First-principles data

crystal & space group & case & observed & method & remark & result \\
\hline
HfMn8Al3 & P3m1 & neutral Hf-on-Al antisite (next to 3 Al, 1 Hf and 12 Mn), 36-atom cell & - & r2SCAN & doubtful & D(E) averaged from about 0.4 eV below to about 0.4 eV above E$_F$ 0.801 states/eV per atom; spin polarisation in the vicinity of the Fermi level -27.55 %; total magnetization of the cell 21.87 Bohr magnetons; maximum local spin moment 3.134 Bohr magnetons \\
Sc$_4$CNSeS & P2/m & - & - & vdW-DF-cx & - & D(E) averaged from about 0.4 eV below to about 0.4 eV above E$_F$ 0.274 states/eV per atom \\
TiW2AgAl5 & Fmm2 & (010) surface, 6.7 Å film & - & SG4 & - & work function 4.34 eV \\
tetragonal YNbO$_4$ & - & point defect Bi$_{Nb}$, 1 out of 8 & undoped YNbO4 (C2/c): band gap 4.4 eV (transmittance) & vdW-DF & - & calculated largest gap near E$_F$ 2.047 eV; calculated electronic gap between occupied and empty levels 2.047 eV \\
Os$_2$O$_2$Br$_3$Cl & C2 & - & - & MACE-MPA-0 (machine-learned potential) & doubtful: it includes the strain energy of another functional's geometry & enthalpy of mixing ΔH$_{mix}$ from the Immm end members OsOCl$_2$ and OsOBr$_2$ -2.201 meV atom⁻¹ \\
zinc cadmium mercury sulfide (ZnCdHgS$_3$) & Cc & - & - & PBEsol & doubtful & one-third of the trace of the high-frequency dielectric tensor 7.365; direction-averaged n(0) 2.714 \\
ruthenium boride (RuB) & P$\bar{6}$m2 & point defect In$_{Ru}$, 1 out of 18 & - & r2SCAN & - & D(E) averaged from about 0.4 eV below to about 0.4 eV above E$_F$ 0.311 states/eV per atom \\
ordered Sn$_{0.5}$Ge$_{0.5}$Se & - & point defect Bi$_{Se}$ (next to 2 Ge and 1 Sn) in a sheet, 1 out of 16 & - & PBEsol & - & cell length a 4.144 angstrom; lattice parameter b 8.215 angstrom; vertical height h between the lowest and highest atoms 3.377 angstrom; change in the in-plane area per atom -0.157 % \\
InAl3N2P2 & P3m1 & - & - & LAK & - & D(E) averaged from about 0.4 eV below to about 0.4 eV above E$_F$ 0.065 states/eV per atom \\
scandium indium aluminum nitride (Sc$_3$In$_2$AlN$_6$) & P$\bar{3}$m1 & point defect O$_{N}$ (site 3 of 3), 1 out of 18 & - & r2SCAN & - & cell length a 3.189 angstrom; cell length c 15.48 angstrom; mean distance between the dopant and its 6 nearest neighbours 2.286 angstrom; change in cell volume per atom 0.168 % \\
Ga$_7$N$_2$P$_2$As$_3$ & P1 & point defect V$_{Ga}^{0}$ (site 4 of 7), 28-site supercell, all Δμ = 0 relative to the elemental phases & - & LDA & doubtful: it includes the strain energy of another functional's geometry & E$_f$ 2.96 eV \\
Ag7Cu2 & R-3 & (10-11) surface, 8.3 Å film & - & PBEsol & - & surface energy 1.26 J/m2 \\
Pd2AuIn2 & P4/mbm & (100) surface, 11.1 Å film & - & WC & - & work function 4.21 eV \\
Sc2IrInO8 & Cmmm & neutral Sc vacancy, 24-atom cell & - & r2SCAN & - & average nearest-neighbor outward relaxation at the defect site 0.112 angstrom; maximum change in position of a host atom 0.148 angstrom \\
TaSe$_2$H & R3m & nanosheet, 3 monolayers & - & LAK & doubtful & ionization potential (IP) 5.87 eV \\
iron boride (FeB) & Cmcm & - & a = 2.951, b = 7.564, c = 2.953 Å (powder, X-ray diffraction, on the paper's own axes); FeB (Pnma): density 6.75 g/cm³ & PBEsol & - & lattice parameter b 7.385 angstrom; cell length c 2.952 angstrom; mass per unit volume 7.163 g/cm^3; mean distance to the closest neighbouring atom 1.963 angstrom; average bond length from Fe to its 7 closest atoms 2.113 angstrom \\
HfTi$_2$SiC$_4$ & P3m1 & - & - & HISS & - & calculated smallest valence-to-conduction band gap at the same k-point 1.838 eV; harmonic mean of the directional hole effective masses 1.251 m₀ \\
Ti2Pd2Ag & P4/mbm & - & - & EAM (force field) & - & incompressibility 118 GPa \\
MgCd4Te5 & R3m & (11-20) surface, 6.9 Å film & - & SG4 & - & ionization potential (IP) 5.24 eV \\
Zr$_3$Nb$_2$CN$_4$ & Cm & point defect V$_{N}^{0}$ (site 1 of 4), 30-site supercell, all Δμ = 0 relative to the elemental phases & - & PBEsol & - & E$_f$ 2.39 eV \\
ordered Hf$_{0.5}$Ti$_{0.5}$O$_2$ & Pnc2 & - & - & r2SCAN & - & cell length a 5.030 angstrom; lattice parameter b 4.758 angstrom; cell length c 5.654 angstrom \\
CsKSiH6 & F-43m & - & - & HISS & - & calculated largest gap near E$_F$ 3.734 eV; calculated electronic gap between occupied and empty levels 3.734 eV \\
NbNiAl2 & P4/mmm & (110) surface, 6.0 Å film & - & HSE06 & - & calculated band gap 0.00 eV \\
tantalum niobium vanadium nitride (Ta$_3$Nb$_2$V$_2$N$_7$) & P3m1 & - & - & r2SCAN+D3(BJ) & - & E$_{form}$ -1.35 eV per atom \\
SnGe2Si3N8 & R3m & Bi substituting for Ge (4-fold site), 1 in 4 & - & r2SCAN & doubtful: the moment doesn't fit the electron count, so bands are partly filled on this k-mesh & total magnetization of the cell 0.728 Bohr magnetons; maximum local spin moment 0.220 Bohr magnetons \\
Sr2SnO4 & Cmce & - & optical gap 4.6 eV (roughly, at an unstated temperature, by optical absorption) & HSE06 & - & calculated largest gap near E$_F$ 4.677 eV; calculated electronic gap between occupied and empty levels 4.677 eV \\
intermetallic Ti$_4$Fe$_5$Al & P4/mmm & point defect V$_{Fe}^{0}$ (next to 6 Fe and 8 Ti), 40-site supercell, all Δμ = 0 relative to the elemental phases & - & r2SCAN+rVV10 & doubtful: it includes the strain energy of another functional's geometry & E$_f$ 2.20 eV \\
intermetallic CaMg$_4$La$_5$ & P4/mmm & - & - & PET-OMat-S (machine-learned potential) & - & second-order elastic constant C$_{44}$ 28.35 GPa; Voigt-Reuss-Hill Poisson ratio ν$_{VRH}$ 0.262; polycrystalline longitudinal elastic wave velocity v$_l$ 3.392 km s⁻¹; polycrystalline transverse sound velocity 1.928 km s⁻¹; Θ$_D$ (elastic) 198.9 K \\
tantalum sulfide (TaS$_4$) & C2/c & point defect Sb$_{S}$ (site 4 of 4), 3.12% Sb substitution & - & rVV10 & - & D(E) averaged from about 0.4 eV below to about 0.4 eV above E$_F$ 0.147 states/eV per atom \\
molybdenum manganese boride (MoMn$_2$B$_4$) & Immm & (1 0 0)-oriented surface, t$_{film}$ = 7.5 Å & - & BEEF-vdW & - & magnetization M 0.59 μ_B/atom \\
cesium silver lead bromide (Cs$_2$AgPbBr$_6$) & I4/m & - & - & PBEsol & - & Θ$_D$ (elastic) 147.0 K \\
intermetallic Ta$_5$Mo & P4/mmm & point defect C$_{i}^{0}$, Mo-rich limit, 24-atom supercell & - & r2SCAN & - & E$_f$ -1.10 eV \\